Calculated properties

Co₂P₂Zr (space group No. 164) (under an applied pressure of 4.5 GPa) was studied in hybrid DFT (HSE06), where its electronic DOS in a window of about ±0.2 eV centered on the Fermi energy equals 0.451 states/eV per atom.
Ba4SbTe2Br (space group I4/mmm) was studied in SevenNet-l3i5 (machine-learned potential), where its lowest zone-center optical phonon frequency (negative if imaginary) equals -33.38 cm-1.
Hf₂Se₄TaTe₂ (space group No. 12) was studied in HSE06+D3(BJ) (remark: doubtful), where its electronic DOS in a window of about ±0.2 eV centered on the Fermi energy equals 0.247 states/eV per atom.
Experiment gives unstrained CaP2Zn2 (P-3m1) a volume of 19.31 Å³/atom (diffraction). CaP₂Zn₂ (space group No. 164) (+3% (0001) biaxial strain) was studied in PET-OMat-S (machine-learned potential), where its volume equals 20.2 Å³ per atom.
La₂Mg (space group No. 63) ((001) plane strained biaxially by +1%, remaining dimensions unchanged) was studied in SevenNet-l3i5 (machine-learned potential) (remark: without LO-TO splitting), where its highest phonon wavenumber at q = 0 (without LO–TO splitting) equals 166 cm-1.
Ti4RuAlN2 (space group P-6m2) was studied in PET-MAD-S 1.6 (machine-learned potential), where its lowest zone-center optical phonon frequency (negative if imaginary) equals 81.89 cm-1.
In₇NP₆ (space group No. 160) was studied in DFT (r2SCAN), where its volume equals 24.2 Å³ per atom.
Al₃Fe₂Pd (space group No. 164) was studied in RPA@PBEsol (remark: doubtful: it includes the strain energy of another functional's geometry), where its heat of formation equals -0.44 eV/atom.
CoIrRuW (space group No. 47) was studied in AM05, where its electronic DOS in a window of about ±0.2 eV centered on the Fermi energy equals 0.519 states/eV per atom and its mean Fermi velocity ⟨vF⟩ equals 4.781 10⁵ m/s.
Within hybrid DFT (HSE06), GeTiY (space group No. 129) (in the YZrGe lattice) is found to have an electronic DOS in a window of about ±0.2 eV centered on the Fermi energy of 0.790 states/eV per atom.
Ge₂O₈ScTa (space group No. 119) was studied in PET-OMat-S (machine-learned potential) (remark: without LO-TO splitting), where its highest phonon wavenumber at q = 0 (without LO–TO splitting) equals 879 cm-1.
As measured, Cu2HgI4 (I-42m) has a band gap of 1.96 eV (film, optical measurement). Within GFN1-xTB (tight binding), Cu₂HgI₄ (copper(I) tetraiodomercurate(II)) (space group No. 111) is found to have a computed bandgap energy of 2.64 eV.
Within CAM-B3LYP, Cu₂GaSbSe₄ (space group No. 121) is found to have a computed bandgap energy of 2.70 eV.
NaO₆Pb₂Sc (space group No. 146) was studied in DFT (LDA), where its heat of formation equals -1.93 eV/atom.
Cl₆Cs₂LiTl (space group No. 225) was studied in r2SCAN+D3(BJ)-ATM, where its volume equals 27.9 Å³ per atom.
Bi₂O₇Si₂ (space group No. 12) (under an applied pressure of 3 GPa) was studied in mBEEF, where its computed bandgap energy equals 2.77 eV.